First-principles data

HSE06 predicts that Pt6CrTa [P-6m2, No. 187] has a formation energy of -0.60 eV/atom.
SevenNet-0 (machine-learned potential) gives Cd4CaSr5 [P4/mmm, No. 123] ((001)-plane biaxial strain: -2%) an energy relative to the unstrained cell of 1.869 meV/atom and a mean in-plane stress, positive in tension of -0.477 GPa.
PBEsol predicts that In5Ga3Te8 [Pm] has a density of 6.771 g/cm³, a mean distance to the nearest neighbour of 2.816 Å, a lattice constant a of 4.386 Å, a lattice constant b of 4.301 Å, a lattice constant c of 23.46 Å and a β of the conventional cell of 90.04 °.
PET-OMAD-S (machine-learned potential) gives Cu8Mg [I4/mmm, No. 139] a volume of 12.0 Å³/atom.
MACE-MPA-0 (machine-learned potential) predicts that LaLi3Al2 [P6/mmm] (-0.5% uniaxial strain along [11-20]) has an energy relative to the unstrained cell of -0.038 meV/atom and a uniaxial stress, positive in tension of 0.125 GPa.
PBEsol gives Al5P2As3 [I-4m2, No. 119] a formation energy of -0.48 eV/atom.
PBEsol+D3(BJ) gives InGeTe3 [R-3, No. 148] (remark: doubtful) a hole mass (harmonic mean over directions) of 0.318 m_e.
PBEsol gives sodium iron trifluoride [Cmcm, No. 63] (-1% [010] uniaxial strain) a volume of 11.4 Å³/atom. As measured, unstrained NaFeF3 (Cmcm) has a volume of 11.95 Å³/atom (300 K, diffraction).
MACE-MPA-0 (machine-learned potential) predicts that Sr4TiCoO8 [Cmmm] (remark: without LO-TO splitting) has a highest zone-center phonon of 592 cm-1.
r2SCAN gives Zn2Pb2SeTe3 [P-4m2, No. 115] (external pressure of 3 GPa) a reflectance at 589 nm of 38.26 %, a refractive index at 589 nm of 3.907, an extinction coefficient at 589 nm of 1.110, a refractive index at 193 nm of 1.310 and an extinction coefficient at 193 nm of 1.857.
PBEsol gives Au2Pd6W [C2/m, No. 12] a mean distance from the W site to its 12 nearest neighbours of 2.753 Å.
PBEsol predicts that Mg2BaO3 [Immm, No. 71] has a volume of 13.2 Å³/atom.
PBEsol predicts that MoBaSe3 [P6_3/mmc, No. 194] has a spin polarisation near the Fermi level of 59.89 % and a largest spin moment on one atom of 0.955 μB.
WC predicts that Ti2FeSi2 [P4/mbm, No. 127] has a magnetic moment of 0.15 μB/atom.
HSE06 gives Ir4P4Se3S [R3] a calculated band gap of 2.38 eV.
r²SCAN0 predicts that zinc sulfide [P3m1, No. 156] (external pressure of 6 GPa) has a calculated band gap of 4.65 eV. When ZnS (zincblende, F-43m) at ambient pressure is measured, the band gap is 3.7 eV (300 K).